Compound & Symmetry & Theory & Result & lab value \\
\hline
monoclinic TlHCO$_{2}$ & C2/c & r2SCAN & electronic permittivity 3.10; lowest optical vibration at Γ -26 cm⁻¹; highest vibration at Γ, with the longitudinal shift 2871 cm⁻¹ & - \\
monoclinic Br4 Hg1 Tl2 & P2$_{1}$ & r2SCAN & electronic permittivity 4.52 & - \\
orthorhombic As1 Cu1 K2 & Cmcm & r2SCAN & electronic permittivity 5.93; lowest optical vibration at Γ 62 cm⁻¹; highest vibration at Γ, with the longitudinal shift 286 cm⁻¹ & - \\
Lu2O(CO3)2 & P42/m & r2SCAN & electronic permittivity 2.65; lowest optical vibration at Γ 28 cm⁻¹; highest vibration at Γ, with the longitudinal shift 1682 cm⁻¹ & - \\
hexagonal BN & - & r2SCAN & electronic permittivity 3.84 & electronic permittivity 4.87 (hexagonal, in the basal plane, Lorentz oscillator parameters from literature infrared data) \\
orthorhombic F2 Nb2 O6 Zr1 & Cmm2 & r2SCAN & electronic permittivity 3.88; lowest optical vibration -21 cm⁻¹; highest vibration at Γ, with the longitudinal shift 950 cm⁻¹; largest principal refractive index 2.10; largest principal Born charge of Zr 8.77 e & - \\
Li3BeAsS & P4/nmm & r2SCAN & electronic permittivity 5.86; lowest optical vibration at Γ 65 cm⁻¹; highest vibration at Γ, with the longitudinal shift 569 cm⁻¹; lowest polar vibration 65 cm⁻¹; static birefringence 2.16 & - \\
triclinic O7 P1 V1 Zr1 & P$\bar{1}$ & r2SCAN & electronic permittivity 3.10; lowest optical vibration 40 cm⁻¹; highest vibration at Γ, with the longitudinal shift 1185 cm⁻¹; largest principal refractive index 1.77; largest principal Born charge of Zr 7.60 e & - \\
monoclinic O10 Ti1 U1 V2 & C2/c & r2SCAN & electronic permittivity 5.91; lowest optical vibration at Γ 65 cm⁻¹; highest vibration at Γ, with the longitudinal shift 1036 cm⁻¹; mean frequency of the polar vibrations 160 cm⁻¹ & - \\
KNaAu2Te2 & Ibam & r2SCAN & electronic permittivity 5.70; lowest optical vibration at Γ 23 cm⁻¹; highest vibration at Γ, with the longitudinal shift 207 cm⁻¹ & - \\
CsNbB2O6 & Pmn21 & r2SCAN & electronic permittivity 3.23; lowest optical vibration at Γ 22 cm⁻¹; highest vibration at Γ, with the longitudinal shift 1523 cm⁻¹; mean frequency of the polar vibrations 110 cm⁻¹; ions' part of the static permittivity 6.4 & - \\
orthorhombic Br2 Li1 Na1 & Pmn2$_{1}$ & r2SCAN & electronic permittivity 2.52; lowest optical vibration at Γ 23 cm⁻¹; highest vibration at Γ, with the longitudinal shift 343 cm⁻¹; mean frequency of the polar vibrations 110 cm⁻¹ & - \\
tetragonal Ba1 N2 Zr1 & P4/nmm & r2SCAN & electronic permittivity 6.78; lowest optical vibration 78 cm⁻¹; highest vibration at Γ, with the longitudinal shift 746 cm⁻¹; largest principal refractive index 2.63; largest principal Born charge of Zr 4.55 e & - \\
orthorhombic Nd2 O2 Se3 Ti1 & C222$_{1}$ & r2SCAN & electronic permittivity 8.01; lowest optical vibration 31 cm⁻¹; highest vibration at Γ, with the longitudinal shift 597 cm⁻¹; largest principal refractive index 3.05; largest principal Born charge of Ti 6.42 e & - \\
CsGeIBr2 & Amm2 & r2SCAN & electronic permittivity 6.27 & - \\
rhombohedral Pb2 Po1 Se1 & R$\bar{3}$m & r2SCAN & electronic permittivity 25.00 & - \\